At the r2SCAN meta-GGA level, RbScS2 in R-3m shows a ΔE_f of -1.99 eV atom⁻¹.
According to r2SCAN meta-GGA, otavite (CdCO3) in R-3c has a ΔE_f of -1.51 eV atom⁻¹. When it is measured, the formation enthalpy is -750.6 kJ/mol.
At the r2SCAN meta-GGA level, Sr4Zr4O11 in Pm shows a ΔE_f of -3.41 eV atom⁻¹.
According to r2SCAN+U, Sr4Fe3MoO12 in P4/mmm has a ΔE_f of -2.45 eV atom⁻¹.
According to r2SCAN meta-GGA, ScIrO4 in P21/c has a ΔE_f of -2.06 eV atom⁻¹.
According to r2SCAN meta-GGA, SrTaO3 in P4/mbm has a ΔE_f of -3.12 eV atom⁻¹.
According to r2SCAN meta-GGA, YbPtIn2 in Cmcm has a ΔE_f of -0.84 eV atom⁻¹.
According to r2SCAN meta-GGA, Mg2TaN3 in C2/c has a ΔE_f of -1.32 eV atom⁻¹.
According to r2SCAN meta-GGA, antiperovskite Li3OBr has a ΔE_f of -1.85 eV atom⁻¹.
According to r2SCAN meta-GGA, Na2MoO4 in Fd-3m has a ΔE_f of -2.24 eV atom⁻¹. When it is measured, the formation enthalpy is -1470 kJ/mol (solution calorimetry).
At the r2SCAN+U level, SrNi2O4 in P21/m shows a ΔE_f of -1.63 eV atom⁻¹.
According to r2SCAN meta-GGA, SrAl2Sb2O7 in R32 has a ΔE_f of -2.53 eV atom⁻¹.
At the r2SCAN+rVV10 level, Li2Nb4O11 in C2/m shows a ΔE_f of -2.77 eV atom⁻¹.
At the r2SCAN+rVV10 level, Cs2CuNbSe4 in Fddd shows a ΔE_f of -1.16 eV atom⁻¹.
According to r2SCAN meta-GGA, BaSr2Hf2O7 in I4/mmm has a ΔE_f of -3.53 eV atom⁻¹.
At the r2SCAN meta-GGA level, α-Tb2S3 shows a ΔE_f of -2.40 eV atom⁻¹.